DFT results

rVV10 run on pyrochlore neodymium zirconium oxide finished: sound velocity, longitudinal = 6.75 km/s, transverse sound velocity vt = 3.77 km/s, Debye temperature TD = 515 K [experiment: Debye temperature = 514 K (pyrochlore, powder, calorimetric, heat capacity)]